Simulation summary

MgPbSSe [P3m1, #156], at 2 GPa; vdW-DF2; volume: 31 Å³ per atom
As6GaIn3Y2 [Pmm2, #25], at 4 GPa; PET-MAD-S 1.6 (machine-learned potential); volume: 22 Å³ per atom
C4MoW3 [Amm2, #38], +1.5% uniaxial strain along [100]; MACE-MPA-0 (machine-learned potential); volume: 10 Å³ per atom
Al2Cu [P-3m1, #164], +1% uniaxial strain along [1-100]; PBEsol; volume: 15 Å³ per atom [lab value: unstrained Al2Cu (I4/mcm): volume = 14.96 Å³/atom (diffraction)]
CdLi2Pb [F-43m, #216]; revPBE; volume: 22 Å³ per atom [lab value: volume = 19.97 Å³/atom (diffraction)]
IrMo3 [Pmm2, #25]; PBE; volume: 15 Å³ per atom
NbO5Ta [Pmn2_1, #31], +2.4% biaxial strain in the (001) plane; PBE; volume: 15 Å³ per atom
ilmenite-type MnSnO3 [R-3], -2.25% biaxial strain in the (0001) plane; PBE; volume: 12 Å³ per atom [lab value: unstrained MnSnO3 (R-3): volume = 12.02 Å³/atom (diffraction)]
HfSSe [P3m1, #156]; PET-OMAD-S+D3(BJ) (machine-learned potential); volume: 21 Å³ per atom
hcp Sc [P6_3/mmc, #194]; PBE; volume: 25 Å³ per atom [lab value: volume = 25.00 Å³/atom (diffraction)]
Ge3Ni2Pt2Si [Pm, #6], +1% biaxial strain in the (001) plane; MACE-MPA-0 (machine-learned potential); volume: 15 Å³ per atom
HgSSeZn [R3m, #160]; r2SCAN; volume: 24 Å³ per atom
rock salt BrLi, at 5 GPa; PET-OMAD-S (machine-learned potential); volume: 17 Å³ per atom [lab value: BrLi (Fm-3m) at ambient pressure: volume = 20.81 Å³/atom (diffraction)]
GaIn3NSb3 [Amm2, #38]; PET-MAD-S 1.6 (machine-learned potential); volume: 28 Å³ per atom
HfO4Si [Cmmm, #65]; PBEsol; volume: 10 Å³ per atom [lab value: HfO4Si (I41/amd): volume = 10.73 Å³/atom (diffraction)]
WTiSSe3 [P3m1]; PBE+D3(BJ); volume: 20 Å³ per atom